First-principles data

1. Zr2VN (space group P63/mmc): MACE-MPA-0 (machine-learned potential) frequency of the lowest Γ-point optical mode (negative values denote imaginary frequencies) 19.77 cm-1
2. rhombohedral In2SeS (space group R3m, no. 160): PBE+D3(BJ) average electron effective mass 0.11 m0
3. monoclinic BST50 (space group Cm, no. 8), +2% (001) biaxial strain, out-of-plane dimension fixed: HSE06 computed minimum direct band gap 4.043 eV; vs experimental value: BaSrTi2O6 (alloy, Pm-3m): smallest direct gap 3.96 eV (film, optical transmittance)
4. rhombohedral Sn3Ge3As8 (space group R-3m, no. 166): r2SCAN+D3(BJ)-ATM D(E) averaged from about 0.4 eV below to about 0.4 eV above EF 0.512 states/eV per atom
5. LaYCo2O6 (space group P-3m1): PBEsol (remark: not the ground state) spin polarisation of the electronic states near the Fermi level -81.12 %
6. InSbSeTe2, sheet: PBE (remark: doubtful) ionization energy 4.94 eV
7. trigonal bismuth telluride Bi2Te (space group P-3m1, no. 164): GFN1-xTB (tight binding) volume 31.5 Å3/atom
8. trigonal zinc tin nitride (space group P3m1, no. 156): PBEsol C44 48.65 GPa, Poisson's ratio (Voigt–Reuss–Hill average) 0.313, aggregate compressional wave velocity VP 5.825 km s⁻¹, S-wave velocity of the polycrystalline material 3.038 km s⁻¹, Debye temperature ΘD from the average sound velocity 424.8 K